DFT results

* FeB-type MnB (space group Pnma, No. 62): PBE+D3 net magnetic moment μ 0.90 μ_B/atom; vs measured: saturation moment per atom 0.97 μB (0 K)
* orthorhombic CoB (space group Pnma, No. 62): HSEsol net magnetic moment μ 0.00 μ_B/atom
* monoclinic W2YbLiO8 (space group P2/c, No. 13): r²SCAN+D4 (remark: in its own antiferromagnetic order) net magnetic moment μ 0.00 μ_B/atom
* Ti4Ni2O (space group Fd-3m): BEEF-vdW (remark: in its own antiferromagnetic order) net magnetic moment μ 0.00 μ_B/atom
* hexagonal VSi2: B3LYP net magnetic moment μ 0.10 μ_B/atom
* Heusler AlHfNi2: revTPSS net magnetic moment μ 0.00 μ_B/atom
* orthorhombic V4KO10 (space group Cmcm, No. 63): B3LYP net magnetic moment μ 0.07 μ_B/atom
* rock salt NiO: LDA (remark: in its own antiferromagnetic order) net magnetic moment μ 0.00 μ_B/atom
* orthorhombic MnBaF4 (space group Cmc2_1, No. 36): revPBE (remark: in its own antiferromagnetic order) net magnetic moment μ 0.00 μ_B/atom
* monoclinic CuHgSe2O6 (space group P2_1/c, No. 14): optB88-vdW (remark: in its own antiferromagnetic order) net magnetic moment μ 0.00 μ_B/atom
* hexagonal La5Ge3 (space group P6_3/mcm, No. 193): B3LYP net magnetic moment μ 0.00 μ_B/atom
* o-MnTbO3: PBEsol (remark: in its own antiferromagnetic order; 4f moments left out) net magnetic moment μ 0.00 μ_B/atom
* YNi2B2C (space group I4/mmm): r²SCAN+D4 net magnetic moment μ 0.00 μ_B/atom
* MoPt2-type Pt2V (space group Immm, No. 71): vdW-DF2 net magnetic moment μ 0.00 μ_B/atom
* L21 SnMnCo2: vdW-DF2 net magnetic moment μ 1.26 μ_B/atom; vs measured: saturation moment per atom 1.27 μB (saturation magnetisation)
* CdYb2S4 thiospinel: PBE+D3 (remark: in its own antiferromagnetic order) net magnetic moment μ 0.00 μ_B/atom
* honeycomb IrNa2O3: BEEF-vdW net magnetic moment μ 0.17 μ_B/atom
* FeB-type LaSi (space group Pnma): RPBE net magnetic moment μ 0.00 μ_B/atom
* tetragonal CoSc2 (space group I4/mcm, No. 140): rev-vdW-DF2 net magnetic moment μ 0.00 μ_B/atom
* orthorhombic Ga2EuSe4 (space group Fddd, No. 70): vdW-DF3-opt2 net magnetic moment μ 0.00 μ_B/atom
* Ru2VGe (space group Fm-3m): PBEsol (remark: in its own antiferromagnetic order) net magnetic moment μ 0.00 μ_B/atom
* tetragonal Rh2GdSi2 (space group I4/mmm, No. 139): vdW-DF-cx (remark: in its own antiferromagnetic order) net magnetic moment μ 0.00 μ_B/atom
* cubic Cr2HgS4 (space group Fd-3m, No. 227): r²SCAN net magnetic moment μ 0.86 μ_B/atom; vs measured: saturation moment per atom 0.8571 μB (2 K, SQUID magnetometry)
* orthorhombic Ni12LaB6 (space group Cmc2_1, No. 36): r²SCAN+D3 net magnetic moment μ 0.00 μ_B/atom